HSE06 hybrid DFT predicts that AlB2P2As (Imm2, No. 44) (under biaxial strain of -0.5% in the (100) plane) has a computed band gap of 1.0 eV.
N12 predicts that YRhNiB2C (I-4m2) has a computed band gap of 0.0 eV.
DFT-LDA gives Rb3BAs2 (C2/c, No. 15) (under 1.5 GPa) a computed band gap of 1.6 eV.
r2SCAN meta-GGA gives InNbO4 (I41/a, No. 88) (constrained to the BiNbO4 lattice) a computed band gap of 2.6 eV.
HSE06 hybrid DFT gives VTiRh6 (P4/mmm, No. 123) a computed band gap of 0.0 eV.
rSCAN gives Ti3InAl2 (P4/mmm, No. 123) a computed band gap of 0.0 eV.
HSE06 hybrid DFT gives Zr3NbSi2C2 (P3m1, No. 156) a computed band gap of 0.0 eV.
optB88-vdW gives In2Pd3Zn (P4/mmm, No. 123) a computed band gap of 0.0 eV.
HSE12s+SOC gives WMoRuPt (Pmmm, No. 47) a computed band gap of 0.0 eV.
DFT-LDA gives CrB-type YGe (under biaxial strain of +0.8% in the (001) plane) a computed band gap of 0.0 eV. In experiments on unstrained YGe (Cmcm), the band gap is 0 eV (metallic, no gap).
HSE06 hybrid DFT gives YAg2Si2 (Fmmm, No. 69) a computed band gap of 0.0 eV.
HSE06 hybrid DFT gives Lu3NbN4 (Cmmm, No. 65) a computed band gap of 0.0 eV.
r2SCAN+rVV10 predicts that Hf2VMo2 (R-3m, No. 166) (uniaxial [11-20] strain of +1.2%) has a computed band gap of 0.0 eV.
GGA-PBEsol gives BaIrNiGa (R3m, No. 160) a computed band gap of 0.0 eV.
r2SCAN meta-GGA predicts that Cs2KInBrCl3 (Pm, No. 6) has a computed band gap of 3.5 eV.
HISS predicts that Sn2AsTe (R-3m, No. 166) has a computed band gap of 0.0 eV.
GGA-PBEsol predicts that antifluorite K2Te (uniaxial [001] strain of +1.5%) has a computed band gap of 2.1 eV.
HSE06 hybrid DFT predicts that Ba2SrLa3Ca6 (I4mm, No. 107) (under biaxial strain of +3% in the (110) plane) has a computed band gap of 0.0 eV.
GGA-PBEsol predicts that KP3 (I4/mcm, No. 140) (constrained to the RbP3 lattice) has a computed band gap of 0.9 eV.
HSE06 hybrid DFT predicts that Cd4SnSiO8 (I-4) has a computed band gap of 2.6 eV.
DFT-LDA predicts that Sr2AlNbO6 (Fm-3m) has a computed band gap of 3.1 eV.
HISS gives PtSnSeS2 (C2/m, No. 12) (under biaxial strain of -1.5% in the (010) plane) a computed band gap of 2.3 eV.
HSE06 hybrid DFT gives NaNO3 (R32, No. 155) a computed band gap of 5.0 eV.
HSE12s predicts that Nb2W3Mo4 (P-3m1, No. 164) has a computed band gap of 0.0 eV.
HSEsol predicts that L12 ScIr3 has a computed band gap of 0.0 eV.
HSE06 hybrid DFT gives Ga2Te5 (I4/m, No. 87) ((001) biaxial strain, ε∥ = +2.4%, ε⊥ = 0) a computed band gap of 1.7 eV. As measured, Ga2Te5 (I4/m) has a smallest direct gap of 1.36 eV (film, optical absorption corrected for scattering).
GLLB-SC predicts that ordered Mg0.5Zn0.5O (I41/amd, No. 141) (under 5 GPa) has a computed band gap of 3.9 eV. Experimentally, Mg0.5Zn0.5O (alloy, P63mc) has a band gap of 4.5 eV (film).
HSE06 hybrid DFT predicts that ZrTiGe (I4/mmm) has a computed band gap of 0.0 eV.
r2SCAN meta-GGA gives AlW2Ti (Imm2, No. 44) a computed band gap of 0.0 eV.
HISS gives BaIrAsO6 (P312) a computed band gap of 2.5 eV.
HSE06 hybrid DFT gives Hf2Nb2N3 (Imm2, No. 44) (constrained to the Hf2W2N3 lattice) a computed band gap of 0.0 eV.
mBJ gives wurtzite ZnSe (under 1 GPa) a computed band gap of 3.0 eV. Experimentally, ZnSe (wurtzite, P63mc) at ambient pressure has a band gap of 2.8 eV (0 K, direct).